When rhombohedral Al₂As₃In₃P₂ in #160 is calculated with DFT-r2SCAN, the V/N is 25.1 Å³/atom.
We ran DFT-r2SCAN on rhombohedral BaO₆SrZr₂ in #160 and found that its V/N is 14.6 Å³/atom.
Experimentally, Al2Ti (Cmmm) has a volume of 16.09 Å³/atom (diffraction). We ran DFT-r2SCAN on cubic Al₂Ti in #225 and found that its V/N is 19.8 Å³/atom.
Measurements on unstrained CuGaO2 (R-3m) find a volume of 11.32 Å³/atom (diffraction). We ran DFT-PBE on 2H-CuGaO2 in P63/mmc (-0.5% biaxial strain in the (0001) plane) and found that its V/N is 11.3 Å³/atom.
We ran DFT-PBEsol on monoclinic GeN₈Si₃Sn₂ in #6 and found that its V/N is 12.4 Å³/atom.
In the lab, SrO (Fm-3m) shows a volume of 17.01 Å³/atom (diffraction). When zinc-blende strontium monoxide is calculated with TPSS, the V/N is 22.1 Å³/atom.
We ran PET-OMat-S (machine-learned potential) on Ni2AsBr in P-4m2 and found that its V/N is 18.7 Å³/atom.
We ran DFT-PBEsol on monoclinic MoSi₈Ti₄W₃ in #6 and found that its V/N is 14.2 Å³/atom.
When tetragonal AlFe₂Mn in #139 is calculated with DFT (LDA) (remark: doubtful), the V/N is 10.6 Å³/atom.
Experimentally, unstrained CuO2Sc (R-3m) has a volume of 12.75 Å³/atom (diffraction). When delafossite CuO₂Sc in #166 (ε_[0001] = +1.2%, uniaxial) is calculated with DFT-PBE, the V/N is 13.1 Å³/atom.
We ran rev-vdW-DF2 on Sc2Ge3Se6 in R3m and found that its V/N is 23.7 Å³/atom.
We ran MACE-MPA-0 (machine-learned potential) on tetragonal ordered HgS₀.₈Te₀.₂ in #119 (biaxial ε∥ = +3%, (100) plane) and found that its V/N is 30.0 Å³/atom.
When tetragonal Al₂InN₄Sc in #82 (ε_[001] = +2.4%, uniaxial) is calculated with PET-OMAD-S (machine-learned potential), the V/N is 12.5 Å³/atom.
Experiment gives F3RbV (Pm-3m) a volume of 14.63 Å³/atom (diffraction). We ran PBE+rVV10L on cubic perovskite F₃RbV and found that its V/N is 14.8 Å³/atom.
When Fe (Fm-3m) is measured, the volume is 11.58 Å³/atom (diffraction). When cubic elemental iron in #225 is calculated with DFT-PBE, the V/N is 10.5 Å³/atom.
We ran DFT-PBEsol on monoclinic Na₂O₃Ti in #15 (ε_[001] = -0.5%, uniaxial) and found that its V/N is 10.9 Å³/atom.